First-principles data

ε-In2S3, (0001) facet, 8.9 Å thick film
functional: PET-OMAD-S (machine-learned potential)
surface energy: 0.09 J/m²

GaAl2N2As [P21], (100) surface, 15.5 Å film
functional: DFT-PBE
IP: 5.42 eV

Ba2ZrSnO6 [P4/mmm], Sb substituting for Sn, 1 in 4
functional: rev-vdW-DF2
substitution energy E_sub: 1.51 eV

MnFeGaBi [Pmn21]
functional: MACE-MPA-0 (machine-learned potential)
E_f: 0.16 eV per atom

intermetallic PtCuAl4 [R-3m], neutral interstitial copper, supercell size: 24 atoms, reference: pure elements
functional: SCAN
remark: doubtful: it includes the strain energy of another functional's geometry
energy of formation: -0.43 eV

Ti4VCN4 [Immm], (001) facet, 14.9 Å thick film
functional: DFT-PBEsol
WF: 3.39 eV

NaCl-type RbBr, (001) facet, 17.0 Å thick film
functional: DFT-PBEsol
IP: 5.87 eV

WMoS2Se2 [P-6m2], tantalum substituting for tungsten, 1 out of 4
functional: DFT (LDA)
calculated largest eigenvalue gap in the neighborhood of the Fermi level: 0.308 eV
calculated electronic gap between occupied and empty levels: 0.000 eV
expt.: WMoS2Se2 (alloy, P63/mmc): optical gap = 1.74 eV (nanostructure, UV-Vis absorbance)

GaAl2B2As5 [Imm2], neutral arsenic-site vacancy (next to 2 B and 2 Ga), supercell size: 50 atoms, reference: pure elements
functional: MACE-MPA-0 (machine-learned potential)
energy of formation: 2.02 eV

BiSbSTe2 [R3m], sheet, 2 layers
functional: PBE+D3(BJ)
average distance from each atom to its closest neighbor: 2.928 Å
vertical height h between the lowest and highest atoms: 16.96 Å
average spacing between adjacent layers: 9.730 Å

Mg2PCl [P-6m2], (11-20) facet, 13.4 Å thick film
functional: DFT (LDA)
calculated band-gap energy: 1.03 eV

intermetallic CoNiAl2 [P4/mmm], (110) facet, 6.0 Å thick film
functional: DFT-PBEsol
remark: doubtful
DOS within ~0.2 eV of EF: 0.634 states/eV per atom

villiaumite (NaF)
functional: DFT-PBE
εs: 5.4
expt.: static permittivity = 4.9 (NaCl type)

ordered InP0.5As0.5 [R3m], neutral indium-site vacancy (next to 1 As and 3 P), 28-atom host supercell
functional: DFT-PBE
remark: doubtful: the moment doesn't fit the electron count, so bands are partly filled on this k-mesh
cell spin magnetic moment: 1.913 Bohr magnetons
max. atomic spin moment ms: 0.146 Bohr magnetons

ordered GeSe0.25S0.75, atomically thin sheet
functional: PET-OMAD-S (machine-learned potential)
mixing enthalpy ΔH_mix with respect to GeSe and GeS in the same 2D structure: 5.218 meV/atom

chalcopyrite CdGeAs2 [I-42d], (110) surface, 8.4 Å film
functional: DFT (LDA)
EA: 4.61 eV

ordered InP0.4Sb0.6 [Imm2], (100) facet, 4.4 Å thick film
functional: DFT-r2SCAN
EA: 3.59 eV

intermetallic NiMg [Pm-3m], silver substituting for nickel, 1 out of 16
functional: DFT-PBEsol
a: 3.029 Å
⟨d⟩ from the doped site to its 8 NNs: 2.692 Å
volumetric strain based on volume per atom: 1.976 %

delafossite CuInO2 [R-3m], (11-20) surface, 9.9 Å film
functional: PBE+D3(BJ)
EA: 4.22 eV

Ba2OS [R-3m], (11-20) facet, 8.3 Å thick film
functional: DFT-PBEsol
surface energy: 0.46 J/m²

TaRe [Cmmm]
functional: DFT (LDA)
DOS within ~0.4 eV of EF: 0.534 states/eV per atom

tin telluride SnTe2 [Pa-3], (001) facet, 3.7 Å thick film
functional: DFT-PBEsol
average distance from each atom to its closest neighbor: 2.798 Å
film thickness measured between the outermost atomic centers: 0.007 Å
min. internuclear distance: 2.735 Å

SrHg [Pm-3m], (110) surface, 11.4 Å film
functional: DFT-PBE
WF: 2.85 eV

indium aluminum antimonide InAl2Sb3 [P3m1], neutral aluminum-site vacancy (site 2 of 2), supercell size: 24 atoms, reference: pure elements
functional: MACE-MPA-0+D3(BJ) (machine-learned potential)
energy of formation: 1.47 eV

TiNbSi4 [Amm2], neutral Ti-on-Si antisite (site 3 of 4), 30-atom cell
functional: DFT-PBE
DOS within ~0.4 eV of EF: 0.433 states/eV per atom

rocksalt TiN [Fm-3m], (001) facet, 16.8 Å thick film
functional: DFT-PBEsol
average distance from each atom to its closest neighbor: 2.072 Å
film thickness measured between the outermost atomic centers: 14.85 Å
min. internuclear distance: 1.981 Å

hcp Co, (0001) facet, 5.9 Å thick film
functional: DFT (LDA)
magnetization M: 1.64 μ_B/atom

strontium gold silicide SrAuSi3 [I4mm], (100) facet, 6.6 Å thick film
functional: r2SCAN+D3(BJ)
calculated band-gap energy: 0.00 eV
expt.: bulk SrAuSi3 (BaNiSn3 type, I4mm): band gap = 0 eV (a metal, no gap)

intermetallic LaPtIn [P-62m]
functional: rev-vdW-DF2
DOS within ~0.4 eV of EF: 0.663 states/eV per atom

Sc3Ga5BAl3N12 [P31m]
functional: r2SCAN+D3(BJ)-ATM
E_f: -1.14 eV per atom

rocksalt BaTe, (110) facet, 19.7 Å thick film
functional: DFT-PBEsol
average distance from each atom to its closest neighbor: 3.411 Å
film thickness measured between the outermost atomic centers: 17.16 Å
min. internuclear distance: 3.344 Å

copper indium aluminum sulfide CuInAl4S8 [R3m]
functional: DFT-PBE
a: 7.174 Å
cell parameter along the c axis: 17.78 Å